compound	space group	theory	compression modulus [GPa]	expt.
monoclinic YZr2O5Cl	P2_1/c	r2SCAN	62	-
triclinic Ti8SnSi15O48	P1	r2SCAN	109	-
Cs4AsCl3	P21	r2SCAN+rVV10	14	-
monoclinic BiTeO4	Cc	r2SCAN	81	-
trigonal Ba6CaNi2W3O18	P-3m1	r2SCAN+U	135	-
Sc3Al5O12	Ia-3d	r2SCAN	194	-
Li3Ti3Nb5Co8Si8	Amm2	r2SCAN	187	-
tetragonal Nb2Ni5Cu	P4/mmm	r2SCAN	221	-
GdPd15Se31Cl	P1	r2SCAN+rVV10	41	-
monoclinic Li3Ag2AuGa6O12	C2/m	r2SCAN	149	-
spinel MnCr2O4	-	r2SCAN	189	bulk modulus 199.2 GPa (powder, synchrotron XRD in diamond-anvil cell to 9 GPa)
cubic Ni2In2O7	Fd-3m	r2SCAN	228	-
tetragonal Pr2Ru3Ge5	P4/mnc	PBEsol	144	-
NaSr11B4N12	P4/mmm	r2SCAN	70	-
triclinic MgAl6TcSi16O40(O2)4	P1	r2SCAN+rVV10	60	-
rhombohedral Th2N3H2	R-3m	r2SCAN+D4	66	-
orthorhombic CsPd4As2	Cmmm	r2SCAN	51	-
monoclinic CaBe(PO4)(OH)	P2_1/c	r2SCAN	94	-
monoclinic Na2CN2	C2/m	r2SCAN	48	-
orthorhombic Zn2GaGeSiAs5	C222_1	r2SCAN+rVV10	76	-
hexagonal ZrNbNi6	P-6m2	r2SCAN	211	-
triclinic Al23VTe12S24	P1	r2SCAN	30	-
Be4Nb4N7	P63/m	r2SCAN	274	-
monoclinic Mg2RhAgSb2	P2_1/m	r2SCAN+rVV10	81	-
monoclinic Zr2Tc2C3	C2/m	r2SCAN	231	-
trigonal Ba5W4O15	P-3m1	r2SCAN+rVV10	146	-
NaSiBO4	Cc	r2SCAN	92	-
BaAu2GeSe4	I222	r2SCAN+rVV10	34	-
monoclinic KLiY2Ge2S6	P2_1/m	r2SCAN+rVV10	28	-
TaOsAlGe	P4/nmm	r2SCAN	212	-
Ti5C3O2	C2/m	r2SCAN	245	-
rhombohedral ordered Mg0.5Cd0.5Te	R-3m	r2SCAN+rVV10	54	-